Task: estimate the the study of adsorption in HSE06 (starting from r²SCAN+rVV10's structures) result for the (01-2) surface plane of triclinic NiV9O15 in #2.
Answer: adsorption energy of CO by HSE06 -0.75 eV

Task: estimate the r2SCAN meta-GGA result for monoclinic K2Te2O5 in #15.
Answer: density 4.00 g/cm³, energy above competing phases 48 meV/atom and cohesive energy 3.71 eV/atom

When BaAl2O4 (P6322) is measured, the volume is 14.88 Å³/atom (diffraction).
Task: estimate the r2SCAN meta-GGA result for monoclinic BaAl2O4 in #4 (without spin polarization).
Answer: volume 14.9 Å³ per atom

Task: estimate the a search for hops corrected in HSE06 (with a learned potential, which alone relaxed some or all structures) result for tetragonal Al2MoO6 in #136 (remark: here with no correction for the supercell's size).
Answer: migration barrier for interstitial Cu along the easiest path, by HSE06 0.425 eV

Task: estimate the r2SCAN meta-GGA result for cubic Cu3Al4 in #230.
Answer: mean energy of a set of vacancies 0.10 eV

Task: estimate the r2SCAN meta-GGA result for orthorhombic Ho2TeS2 in #71.
Answer: static dielectric constant 13.7

Measurements on Na2Ti2O5 (orthorhombic) find a density of 3.42 g/cm³.
Q: What does r2SCAN meta-GGA give for monoclinic Na2Ti2O5 in #12?
A: The density is 3.03 g/cm³, the energy above competing phases is 56 meV/atom and the cohesive energy is 5.72 eV/atom.

Q: What does r2SCAN meta-GGA give for monoclinic TaSb3O7 in #4?
A: The volume is 15.9 Å³ per atom.

Q: What does r2SCAN meta-GGA give for Sc4GeTe4 in R-3m?
A: The bulk modulus is 28 GPa.

Q: What does r²SCANh give for triclinic Bi17In6SbO36 in #1?
A: The formation energy is -1.33 eV per atom.

Q: What does r2SCAN meta-GGA give for a neutral missing S atom (VS) in orthorhombic In5As3S3 in #25?
A: The change of the net moment by a vacancy is 0.00 μB.

Q: What does r2SCAN meta-GGA give for the (21-30) surface plane of trigonal Rb2PtC2 in #164?
A: The surface energy is 0.36 J/m².

Q: What does r²SCAN+U give for tetragonal Sr16Cr7RhSb8O48 in #87?
A: The formation energy is -2.57 eV per atom.

Q: What does r²SCAN+rVV10 give for pyrochlore La2Sn2O7?
A: The magnetic moment is 0.00 μB per atom.

Task: estimate the a search for hops corrected in HSE06 (with a learned potential, which alone relaxed some or all structures) result for cubic YSc3O6 in #206 (ion: Cu, by: interstitial, directions: 1).
Answer: migration barrier for interstitial Cu along the easiest path, by HSE06 0.913 eV

Task: estimate the r2SCAN meta-GGA result for Zr4ZnO2 in Cmcm.
Answer: volume 15.4 Å³ per atom

Task: estimate the r2SCAN meta-GGA result for the H interstitial (H_i) in cubic Ti2C in #227.
Answer: binding energy of one added H atom 1.06 eV, volume that one added H atom takes up 0.0 Å³ and change of the cell's net moment with one H atom added 0.00 μB

Q: What does a hydrogen-like model (on r²SCAN+rVV10's band mass) give for a Ge interstitial (Ge_i) in monoclinic ZnInGeAs3 in #8 (remark: a hydrogen-like estimate)?
A: The defect's donor level by HSE06, below the conduction-band bottom is 0.00 eV and the defect's deepest level by HSE06, from the nearer band edge is 0.02 eV.

Task: estimate the r2SCAN meta-GGA result for monoclinic Fe4Ti2O9 in #9.
Answer: volume 10.2 Å³ per atom

Task: estimate the HSEsol result for tetragonal CrBe7Sn8Sb16 in #82.
Answer: formation energy -0.01 eV per atom

Q: What does HSE06 hybrid DFT give for orthorhombic Ba4(CN2)N2 in #62?
A: The computed least direct gap is 2.12 eV.

Task: estimate the DFT (PBEsol) result for orthorhombic YCoGa in #62.
Answer: density 7.06 g/cm³, energy above competing phases -23 meV/atom and states at Fermi level 0.68 per eV per atom

Q: What does r2SCAN meta-GGA give for triclinic Ba16GaAl31O64 in #1?
A: The formation energy is -3.30 eV per atom.

Q: What does r²SCAN+rVV10, without spin-orbit coupling, averaged at 300 K, over all directions give for Ag2InGaTe2Se2 in C2?
A: The mean hole mass is 0.67 mₑ.